Computed values

formula, symmetry, system, functional, remark, result, experimental value
NaLiS, P4/nmm, -, DFT-HSE06, -, calculated least direct gap 4.20 eV; density 1.97 g/cm³; energy above competing phases -8 meV/atom, -
W2B, I41/amd, -, DFT-r2SCAN, -, volume 12.2 Å³ per atom, W2B (I4/mcm): volume 12.26 Å³/atom (diffraction)
MoAu₃P₂, Cmc2₁, -, r2SCAN+rVV10, -, density 12.46 g/cm³; energy above competing phases 180 meV/atom; cohesive energy 4.20 eV/atom; states at Fermi level 0.30 per eV per atom, -
Ra₂Ba₃AuSb₃, P6₃/mcm, (101̄1) facet, DFT-r2SCAN, perhaps lowered by a distortion, surface energy 0.51 J/m², -
TiTcO₄, P2₁2₁2, -, r2SCAN+U, -, magnetic moment 0.00 μB per atom, -
BaCaSn₂Sb₄, I4/mmm, -, DFT-r2SCAN, -, formation energy -0.41 eV per atom, -
Nb₂Mn, I4/mmm, "(114) facet, no spin", DFT-r2SCAN, -, surface energy 2.78 J/m², -
Li₂FeO₃, C2/m, -, r2SCAN+U, -, volume 8.6 Å³ per atom, -